crystal	space group	theory	remark	result	measured
Y2ZrN3	C2/m	r²SCAN	-	bulk modulus 200 GPa	-
P63mc AlN(0001)A on P63/mmc WS2(0001)	-	r²SCAN+rVV10 with HSE06 band edges	-	valence offset (film less substrate) -0.606 eV; conduction offset (film less substrate) 3.53 eV	-
HfSiO4(100)/CuInSe2(101)	-	r²SCAN+rVV10	-	work of separation 0.334 J/m²; shortest distance across 2.22 Å; interface dipole -0.00443 eV	-
P4/nmm PrOCl(001) on Fm-3m CaSe(100)	-	r²SCAN+rVV10 with HSE06 band edges	4f levels left out	valence offset (film less substrate) -2.15 eV; conduction offset (film less substrate) 0.894 eV	-
BaCdS2	Pnma	r²SCAN+rVV10	-	volume 26 Å³ per atom	volume 26.38 Å³/atom (diffraction)
Zr4MnCu	P4/mcc	r²SCAN	-	work of adhesion to MgO(001) by r2SCAN 1.13 J/m²; wetting ratio with MgO(001) by r2SCAN 0.32	-
PtSe2/PtSeTe bilayer	-	r²SCAN+rVV10 with HSE06 band edges	-	electron barrier from the lower sheet into the upper -0.245 eV	-
ScS(100)/cubic ZrO2(111)	-	r²SCAN+rVV10	-	shortest distance across 2.02 Å; interface dipole -0.600 eV	-
V2O5(001) deposited on Al2TiO5(010)	-	r²SCAN+rVV10 with HSE06 band edges	-	valence offset (film less substrate) -1.45 eV; conduction offset (film less substrate) -3.34 eV	-
Tm2FeAl3	P63/mmc	r²SCAN+rVV10	-	work of adhesion to Al(001) by r2SCAN+rVV10 2.33 J/m²; energy of the interface with Al(001) by r2SCAN+rVV10 0.51 J/m²; wetting ratio with Al(001) by r2SCAN+rVV10 0.951	-
BaNi2Si2	Cmcm	r²SCAN	-	energy of formation -0.6 eV per atom	-
Im-3m Li(111) on P63/mmc Tb(0001)	-	r²SCAN+rVV10	-	work of separation 1.35 J/m²; shortest distance across 2.97 Å; contact potential -0.472 eV	-
AlAs(110)/Sb2AsS2(20-1)	-	r²SCAN+rVV10	-	work of separation 0.427 J/m²; shortest distance across 2.31 Å; interface dipole 0.789 eV	-
I41/amd Sn(101) on P63/mmc TiSe(10-10), fit 2	-	r²SCAN+rVV10	-	work of separation 0.951 J/m²; shortest distance across 2.75 Å; contact potential 0.497 eV	-
LaSn3(110)/Nb(110)	-	r²SCAN+rVV10	-	work of separation 2.84 J/m²; shortest distance across 2.83 Å; contact potential -0.448 eV	-
Rb2O(111) deposited on KLaS2(0001)	-	r²SCAN+rVV10 with HSE06 band edges	-	valence offset (film less substrate) 1.22 eV; conduction offset (film less substrate) 0.522 eV	-